DFT results

Formula; Symmetry; System; Theory; Remark; Cell volume per atom [Å^3/atom]; experiment
CdSbTi₄; P6̄m2; -; r²SCAN; -; 18.0; -
O₂Y; C2/m; -; MACE-MPA-0 (machine-learned potential); -; 13.3; O2Y (P21/c): volume = 17.16 Å³/atom (diffraction)
Pd₃Pt; Cmmm; -; r²SCAN; -; 15.0; -
Ti3Pd2PtIn3; P-62m; +1.2% uniaxial strain along [0001]; PET-OMat-S (machine-learned potential); -; 18.1; -
O₂Zr; Pbcn; -; MACE-MPA-0 (machine-learned potential); -; 13.0; O2Zr (P21/c): volume = 11.70 Å³/atom (diffraction)
S₃Sb₂; P2₁/m; -; rev-vdW-DF2; -; 24.9; S3Sb2 (Pnma): volume = 24.30 Å³/atom (diffraction)
CdPd₂Pt₅; I4/mmm; -; HSE; -; 15.4; -
SnCN2; P63/mmc; -; WC; -; 16.4; -
Co₂RbSe₂; I4/mmm; -; r²SCAN; doubtful: it relaxed to a cell whose proportions differ from the given one's by over 8%; 21.9; -
Al₅B₂P₇; R3m; -; HSE; -; 17.9; -
Ni2SSe2; R-3m; -; r2SCAN+rVV10; -; 16.0; -
Be₅Fe; F4̄3m; spins alternating (001) planes; r²SCAN; -; 8.5; -
Ag₃Nb₅; C2/m; -; PET-OMat-S (machine-learned potential); -; 18.2; -
CoLaPb; P4/nmm; -; DFT-LDA; -; 23.2; -
C₁₈H₄F₄N₄S₄; P1̄; at 2 GPa; r2SCAN+rVV10; -; 10.7; C18H4F4N4S4 (P-1) at ambient pressure: volume = 12.15 Å³/atom (93 K, diffraction)
LaO₄Ta; Pbca; -1.2% biaxial strain in the (001) plane; r²SCAN; -; 13.7; unstrained LaO4Ta (Pbca): volume = 13.66 Å³/atom (diffraction)
Ti5NbIr6; Immm; -; SevenNet-l3i5 (machine-learned potential); -; 15.4; -
HP-clinoenstatite MgO₃Si; -; +1% biaxial strain in the (100) plane; PET-MAD-S 1.6 (machine-learned potential); -; 10.2; unstrained MgO3Si (Pbca): volume = 10.41 Å³/atom (diffraction)
CdGeRb₂Se₄; I4̄; -; HSE; -; 33.0; -
C₄SiTi₂W; P3m1; -; HSE; -; 12.2; -
wurtzite AsIn; -; -; r²SCAN; -; 28.5; AsIn (F-43m): volume = 27.79 Å³/atom (diffraction)
F₆SbTl₃; R3; -; GGA-PBEsol; -; 19.7; -
AsS; C2/c; at 3 GPa; r2SCAN+D3(BJ); -; 21.8; AsS (C2/c) at ambient pressure: volume = 25.07 Å³/atom (diffraction)
CoFeIn; I4mm; -; BEEF-vdW; -; 14.8; -
BaBi₂Se₆; P3̄1m; -; GGA-PBEsol; -; 32.1; -
C₇H₆N₄Se; P1̄; -; r2SCAN+D3(BJ); -; 10.7; -
CrH₆LiTl₂; P3̄m1; -; MACE-MPA-0 (machine-learned potential); -; 13.7; -
AsBa₂BiLi₂; P6̄m2; -; GGA-PBEsol; -; 29.2; -
Ca₂HgO₃; P3̄m1; -; SevenNet-0+D3(BJ) (machine-learned potential); -; 14.1; -
Co2B; I4/mcm; no spin; GGA-PBEsol; -; 8.3; Co2B (I4/mcm): volume = 8.85 Å³/atom (diffraction)
Al2SeSCl2; Pm; -2.4% uniaxial strain along [010]; rev-vdW-DF2; -; 24.3; -
ordered Hg₀.₅Cd₀.₅Se₀.₅Te₀.₅; Pmm2; Pmm2 order with 67% unlike pairs; r²SCAN; -; 32.3; -